First-principles data

[SevenNet-0 (machine-learned potential)] C2 Mo1 Re1 Se2 (P2/m) (remark: doubtful: it relaxed to a cell whose proportions differ from the given one's by over 8%): ΔEf = 0.62 eV atom⁻¹
[SCAN] Fe (I4/mmm), (001) biaxial strain, ε = +1%: magnetic moment per atom = 0.00 Bohr magnetons per atom; vs measured: Fe (bct, I4/mmm): saturation moment per atom = 2.2 μB (40 K, 0.8 nm film on MgO(001), Au capped, polarised neutron reflection)
[PBEsol] Al1 Ga3 In2 P6 (P3m1): average volume per atom = 21.9 Å³/atom
[SevenNet-0 (machine-learned potential)] As1 Li2 Na1 (Fm-3m): lowest ω_opt(Γ) (< 0 if imaginary) = 122.0 cm⁻¹
[PET-MAD-S 1.6 (machine-learned potential)] Nb2 O5 (Pmm2), (001) biaxial strain, ε = +3%: energy relative to the unstrained structure = 20.80 meV per atom, ⟨σ∥⟩ (tension positive) = 8.647 GPa
[PET-OMat-S (machine-learned potential)] Cu1 In1 Sn1 (I4mm) (remark: doubtful: it includes the strain energy of another functional's geometry): ΔEf = 0.08 eV atom⁻¹
[PBEsol] NaLiNb2O6 (R3), at 4 GPa (remark: without LO-TO splitting): maximum zone-center phonon frequency (no LO-TO splitting) = 909 cm⁻¹
[LDA] Cl3 I3 Na2 Pb2 (P-4m2): average electron effective mass = 0.37 mₑ
[LDA] Ga1 S6 Ti2 Tl1 (Pmm2), (001) biaxial strain, ε = +0.8%: average volume per atom = 21.8 Å³/atom
[PBE] N5 Nb3 Ta2 (P-6m2), (0001) biaxial strain, ε = -1.2%: electronic density of states near the Fermi level (within about 0.2 eV) = 0.075 states/eV per atom
[rVV10] Au2 Th1 (P6/mmm): ΔEf = -0.75 eV atom⁻¹
[PBE+D3(BJ)] Ca1 Li2 O4 Zr1 (P-3m1): ΔEf = -2.61 eV atom⁻¹
[PBEsol] Ge1 Sb2 Se4 (I-4m2): ΔEf = -0.16 eV atom⁻¹
[PET-OMat-S (machine-learned potential)] S8 Sn3 Ti1 (R-3m): average volume per atom = 23.4 Å³/atom
[LDA+SOC] Ge2 Sb1 Sc1 Se5 (P3m1): directionally averaged hole effective mass (harmonic mean) = 0.233 mₑ
[PBEsol] Pb1 Se2 Zn1 (R-3m): average volume per atom = 23.0 Å³/atom
[TASK] Li2 O3 Ti1 (Immm), +1.12% [001]/[100] shear strain: calculated band gap Eg = 2.96 eV
[PET-MAD-S 1.6+D3(BJ) (machine-learned potential)] 1T-HfS2 (P-3m1), +3.38% shear strain between [1-100] and [0001]: energy relative to the unstrained structure = 0.570 meV per atom, shear stress τ = 0.228 GPa
[PBEsol] Re1 W3 (P2/m): ΔEf = 0.06 eV atom⁻¹
[HSE06@PBE] MgPbSSe (R3m), -2.4% biaxial strain in the (11-20) plane: calculated band gap Eg = 1.16 eV
[PBE] Co3 Ga2 Mn3 N2 (Pmmm): magnetic moment per atom = 0.19 Bohr magnetons per atom
[LDA] In3 Ni2 Pd1 (Cmmm): average volume per atom = 17.3 Å³/atom
[HSE06] cuprite (Cu2O), (110) biaxial strain, ε = +2.4%: calculated direct gap Eg,dir = 1.821 eV; vs measured: unstrained Cu2O (Pn-3m): band gap = 2.1 eV (direct)
[PW91] alpha-Mg3Bi2: ΔEf = -0.24 eV atom⁻¹; vs measured: formation enthalpy = -150 kJ/mol (298 K, thermochemical tables)